Formula, Space group, experiment, Method, Result
Mn2Os2Al, I4/mmm, -, DFT-r2SCAN, maximum local magnetic moment 3.26 μB; volume magnetization μ_0M 0.00 T; magnitude of the spin polarisation of the Fermi-level density of states 0.0 %; min(E_non-FM) − E_FM -126.9 meV per magnetic atom
LaMnAsO₆, P312, -, DFT-r2SCAN, theoretical density 5.50 g/cm^3; signed distance to the hull of all other phases (positive above) 31 meV atom⁻¹; energy of cohesion 5.39 eV atom⁻¹
MgInAlTe₄, I4̄, -, r²SCAN+rVV10, atomic volume 33.4 Å³/atom
MgZn₂S₃, Cmc2₁, -, DFT-r2SCAN, theoretical density 3.38 g/cm^3; signed distance to the hull of all other phases (positive above) 17 meV atom⁻¹; energy of cohesion 3.45 eV atom⁻¹
C₂NS₂Cl₃, P1̄, "C2NS2Cl3 (P212121): volume = 20.88 Å³/atom (173 K, diffraction)", r²SCAN+D4, atomic volume 20.8 Å³/atom